First-principles data

* trigonal MoN2Nb (P-3m1, no. 164), external pressure of 15 GPa: LDA N(E) within ~0.2 eV of EF 0.384 states/eV per atom, mean magnitude of the group velocity on the Fermi surface 6.231 10⁵ m/s
* rhombohedral CaHgMg2Te4 (R3m, no. 160): GGA-PBE (remark: doubtful) N(E) within ~0.2 eV of EF 0.147 states/eV per atom
* monoclinic Li2O11V4 (C2/m, no. 12): GGA-PBE volume per atom 11.7 Å³ per atom
* tetragonal CaO3Zr (P4mm, no. 99): GGA-PBE (remark: doubtful: the cell is unstable against strain in DFT) C11 222.4 GPa, C12 57.05 GPa, C13 83.70 GPa, C33 94.61 GPa, C44 -15.38 GPa
* monoclinic ordered Ga0.875Al0.125N (Cm, no. 8): GGA-PBEsol harmonic average of the effective mass of holes over crystal directions 0.447 m_0
* monoclinic GeN2OSi (Cm, no. 8), -1.5% strain applied along the [100] axis: GGA-PBE lattice parameter a 5.589 angstrom, cell parameter along the b axis 9.207 angstrom, length of lattice vector c 5.038 angstrom, theoretical density 3.709 g/cc, average distance from each atom to its closest neighbor 1.720 angstrom, shortest bond length from N to its first coordination sphere 1.725 angstrom
* rhombohedral CuTa (R-3m, no. 166), under biaxial strain of +1.5% in the (0001) plane: ADP (force field) (remark: doubtful: it relaxed to a cell whose proportions differ from the given one's by over 8%) volume per atom 16.3 Å³ per atom
* tetragonal BaMnSb2 (I4/mmm, no. 139), -0.75% strain applied along the [110] axis: r²SCAN magnetization M 0.00 μB per atom
* monoclinic ordered Mg0.5Hg1.5GeSe4 (C2, no. 5), under biaxial strain of -0.8% in the (001) plane: PBEsol+D3(BJ) harmonic average of the effective mass of holes over crystal directions 0.125 m_0, strain energy Es 0.979 meV per atom, average in-plane stress (σxx + σyy)/2 (tensile > 0) -0.694 GPa
* rhombohedral O3Sc2 (R3m, no. 160), -1% strain applied along the [1-100] axis: PET-OMat-S+D3(BJ) (machine-learned potential) volume per atom 12.3 Å³ per atom [lab value: unstrained O3Sc2 (Ia-3): volume 11.89 Å³/atom (296 K, diffraction)]
* Janus SnSSe (P3m1): LDA C13 19.44 GPa, C33 31.95 GPa, C44 11.37 GPa, VRH Poisson's ratio 0.261
* B2 RhY, -0.75% strain applied along the [001] axis: LDA (remark: without LO-TO splitting) top zone-centre optical mode 152 1/cm
* tetragonal As2CoMnSr (I-4m2, no. 119): MACE-MPA-0 (machine-learned potential) VRH shear modulus G 30.49 GPa, VRH-averaged elastic modulus E 78.62 GPa, C11 125.1 GPa, C12 32.22 GPa, C13 50.25 GPa, C33 64.55 GPa
* tetragonal ordered NaTa0.5Nb0.5O3 (P4/mmm, no. 123): GGA-PBEsol volume per atom 12.3 Å³ per atom
* rock-salt NaF (Fm-3m), +1% uniaxial strain along [110]: GGA-PBE (remark: without LO-TO splitting) top zone-centre optical mode 230 1/cm [lab value: unstrained NaF (Fm-3m): highest zone-centre phonon 250.5 cm⁻¹]
* tetragonal Ag2CoSn (P4/nmm, no. 129), +1.2% [001]/[110] shear strain: PET-OMAD-S (machine-learned potential) strain energy Es 0.278 meV per atom, stress in shear 0.451 GPa
* orthorhombic ordered Hg0.25Zn0.75S0.5Se0.5 (Pmm2, no. 25): Stillinger-Weber (force field) B0 75 GPa
* monoclinic Al2AsGaP2 (Cm, no. 8), (001)-plane biaxial strain: +3%, cell clamped out of plane: GGA-PBE strain energy Es 21.24 meV per atom, average in-plane stress (σxx + σyy)/2 (tensile > 0) 4.954 GPa
* orthorhombic ordered Hf0.6Ti0.4N (Immm, no. 71): GGA-PBEsol N(E) within ~0.2 eV of EF 0.343 states/eV per atom
* trigonal Cd2MgSeTe2 (P3m1, no. 156): r²SCAN C33 70.86 GPa, C44 12.81 GPa, VRH Poisson's ratio 0.347, longitudinal sound velocity vl (polycrystalline) 3.533 km/s, polycrystalline transverse sound velocity 1.710 km/s, Debye characteristic temperature from elastic data 179.5 K
* cubic K3Sb (Fm-3m), at 3 GPa: PET-OMAD-S (machine-learned potential) (remark: without LO-TO splitting) top zone-centre optical mode 140 1/cm
* rhombohedral Co7Mo3Ti3 (R3m, no. 160), (11-20)-plane biaxial strain: +1.5%, cell clamped out of plane: GGA-PBE N(E) within ~0.4 eV of EF 1.248 states/eV per atom
* 8H-SZn, under biaxial strain of -0.5% in the (10-10) plane: SevenNet-l3i5+D3(BJ) (machine-learned potential) volume per atom 19.4 Å³ per atom [lab value: unstrained SZn (8-layer polytype, P63mc): volume 19.71 Å³/atom (diffraction)]
* CdSb4Te7 (P-3m1), on the lattice of GeSb4Te7: HSE03 computed lowest direct band-gap energy E_dir 0.274 eV